First-principles data

According to r²SCAN, Ti₃Cr₂Si₂C₇ [R3m] (on the lattice of Ti3Mo2Si2C7) has a density of states within about 0.4 eV of the Fermi level of 0.159 states/eV per atom, a spin polarisation near the Fermi level of 46.93 % and a largest spin moment on one atom of 2.036 μB.
According to r²SCAN, intermetallic Ta₃Mn [P4/mmm] has a density of 15.36 g/cm³, a mean distance to the nearest neighbour of 2.717 Å, a lattice constant a of 3.125 Å, a lattice constant c of 6.618 Å and a mean distance from the Mn site to its 14 nearest neighbours of 2.892 Å.
At the PET-OMAD-S (machine-learned potential) level, the indium gallium aluminum phosphide In₂GaAlP₄ [Pm] (-2% uniaxial strain along [010]) shows a lowest optical phonon at the zone centre (negative if imaginary) of 48.11 cm⁻¹.
According to PBE0, SnHfSi₂O₈ [P2/m] (on the lattice of SnGeSi2O8) has a calculated smallest direct gap of 4.671 eV.
At the r²SCAN level, SrGe₂Te₃ [P3̄m1] (on the lattice of SrSn2Te3) shows a lowest optical phonon at the zone centre (negative if imaginary) of -99.59 cm⁻¹, a mean electronic relative permittivity of 15.98 and a long-wavelength refractive index (mean over directions) of 3.998.
At the N12 level, Hg₂Ge₂N₃As [C2] shows a volume of 16 Å³ per atom.
According to LDA, LaY2TiO [P4/mmm] has a density of states within about 0.2 eV of the Fermi level of 1.101 states/eV per atom.
At the MS-PBEl level, intermetallic Ta₂NbGa₂ [P4/mbm] shows an energy of formation of -0.3 eV per atom.
At the GGA-PBEsol level, SrAg5Cd [I-4m2] shows an energy of formation of -0.2 eV per atom.
At the PBEsol+U+SOC level, LiFeO₆Cl [P312] (remark: doubtful: the run may have ended in a false, metastable or unconverged electronic or spin state) shows a calculated band gap of 0.0 eV.
At the HSE level, Rb₂HfCl₂I₄ [C2/m] shows a volume of 41 Å³ per atom.
At the HSE12 level, the tungsten vanadium carbide WV₂C₃ [Cm] shows a calculated band gap of 0.0 eV.
At the r²SCAN level, the potassium silver selenide KAgSe [P4/nmm] shows a calculated band gap of 0.9 eV.
According to PET-OMAD-S (machine-learned potential), CaCd2C3N6 [C2/m] has a shear modulus (Hill average) of 19.80 GPa, a Young's modulus (Hill average) of 55.11 GPa, a highest zone-centre vibration of the computed cell of 2040 cm⁻¹, an energy of mixing from CdCN2 and CaCN2 in the R-3m structure of -0.256 meV/atom, a Poisson's ratio (Hill average) of 0.391 and a longitudinal speed of sound in a polycrystal of 5.282 km/s.
At the GGA-PBEsol level, Zr2RuIn [P4/mmm] (at 8 GPa) shows a volume of 18 Å³ per atom.
At the r²SCAN level, titanium sesquisulfide (Ti₂S₃) [C2/m] shows a density of 3.652 g/cm³, a mean distance to the nearest neighbour of 2.414 Å, a lattice constant a of 5.949 Å, a lattice constant b of 10.29 Å, a lattice constant c of 6.032 Å and a β of the conventional cell of 109.1 °. Measurements on Ti2S3 (phase not stated) find a density of 3.71 g/cm³.
According to HISS, 1T-platinum(IV) sulfide has a calculated band gap of 1.7 eV. Experimentally, it has a band gap of 0.7 eV (powder, quoted from Hulliger).
At the PET-OMat-S (machine-learned potential) level, intermetallic Y₄AgAl₃ [I4/mmm] shows a shear modulus (Hill average) of 24.19 GPa, a Young's modulus (Hill average) of 64.37 GPa, an elastic constant C11 of 119.5 GPa, an elastic constant C12 of 9.46 GPa, an elastic constant C13 of 60.77 GPa and an elastic constant C33 of 68.41 GPa.
At the evGW0@r2SCAN level, B2Cl3I3 [Pm] shows a calculated smallest direct gap of 6.488 eV.
At the MACE-MPA-0 (machine-learned potential) level, intermetallic RhIn₂ [Cmc2₁] (+3% uniaxial strain along [001], other dimensions held) (remark: without LO-TO splitting) shows a top optical phonon of 179 cm⁻¹.
At the LDA level, CsTlTiCl5Br [Imm2] shows a calculated smallest direct gap of 1.636 eV.
At the HSE level, GaAl3AsBi3 [P3m1] (on the lattice of GaAl3AsSb3) shows a density of states within about 0.2 eV of the Fermi level of 0.032 states/eV per atom.
According to LAK, intermetallic CaNbOsGa [F4̄3m] has an energy of formation of -0.1 eV per atom.
At the Stillinger-Weber (force field) level, CdHgZn2Se4 [Cm] (+2% uniaxial strain along [100]) shows a volume of 25 Å³ per atom.